RbAuI3 (C2/m): calculated and measured properties

Volume: measured: 40.85 Å³/atom (295 K, diffraction) | calculated: PBE0 44.76 Å³/atom; DFT-LDA 36.49 Å³/atom; HSE06 hybrid DFT 44.8 Å³/atom; PBE+D3 39.56 Å³/atom; r2SCAN+D3 40.29 Å³/atom; AM05 42.51 Å³/atom; HSE06+D3 38.32 Å³/atom; PET-OMat-S+D3(BJ) (machine-learned potential) 39.7 Å³/atom; r2SCAN meta-GGA 42.16 Å³/atom; rVV10 40.87 Å³/atom; DFT (PBEsol) 39.07 Å³/atom; DFT (PBE) 44.54 Å³/atom; vdW-DF2 45.77 Å³/atom; BEEF-vdW 46.13 Å³/atom
Band gap: measured: 1.11 eV (distorted double perovskite, monoclinic, powder absorption spectroscopy) | calculated: mBJ, on the r2SCAN+rVV10 structure 0.48 eV; DFT (PBEsol) 0.45 eV; HSE06 hybrid DFT 0.87 eV; DFT-LDA 0.30 eV; r2SCAN meta-GGA 0.84 eV; CAM-B3LYP, on the r2SCAN+rVV10 structure 2.91 eV; DFT (PBE) 0.80 eV; HLE17, on the r2SCAN+rVV10 structure 0.45 eV; PW91 0.47 eV; PBE0 2.23 eV; r2SCANh, on the r2SCAN+rVV10 structure 0.91 eV; vdW-DF3-opt2 0.46 eV; LAK, on the r2SCAN+rVV10 structure 0.66 eV; optB88-vdW 0.46 eV